Computed values

At the SevenNet-l3i5 (machine-learned potential) level, Zr2NbN3 (P-3m1, #164) shows a heat of formation of -1.5 eV/atom.
According to DFT (PBEsol), Cd2Zn2S3Se (P3m1, #156) has a heat of formation of -0.7 eV/atom.
According to SevenNet-0 (machine-learned potential), vacancy-ordered double perovskite rubidium hexachlorostannate has a heat of formation of -1.6 eV/atom. Experimentally, Rb2SnCl6 (Fm-3m) has a formation enthalpy of -1529 kJ/mol (powder, 298 K, solution calorimetry).
At the rSCAN level, TaSbO5 (Pmc2_1, #26) (remark: doubtful: it includes the strain energy of another functional's geometry) shows a heat of formation of -2.2 eV/atom.
At the r2SCAN meta-GGA level, Ti2SnCN2 (P3m1) (remark: doubtful: it includes the strain energy of another functional's geometry) shows a heat of formation of -0.7 eV/atom.
According to r²SCAN+rVV10, A15 Ta3Ge (Pm-3n) (remark: doubtful: it includes the strain energy of another functional's geometry) has a heat of formation of -0.2 eV/atom.
At the LAK level, MgSiO3 (Ibam) (remark: doubtful: it includes the strain energy of another functional's geometry) shows a heat of formation of -3.1 eV/atom. When MgSiO3 (enstatite (orthorhombic), Pbca) is measured, the formation enthalpy is -1545.6 kJ/mol (298.15 K).
According to RPBE, Ga2AlBN4 (P-6m2) (remark: doubtful: it includes the strain energy of another functional's geometry) has a heat of formation of -0.1 eV/atom.
At the DFT (PBEsol) level, Mg2CdZn5O8 (Cm, #8) shows a heat of formation of -1.7 eV/atom.
At the DFT-LDA level, Ba2OsCdC6 (Fm-3m) (remark: doubtful: it includes the strain energy of another functional's geometry) shows a heat of formation of 1.7 eV/atom.
At the DFT-LDA level, Ag2MnGeSe4 (I-42m, #121) (remark: not the ground state; doubtful: it includes the strain energy of another functional's geometry) shows a heat of formation of 0.1 eV/atom.
At the PBE+D3(BJ) level, AlScO3 (P3m1) shows a heat of formation of -3.2 eV/atom.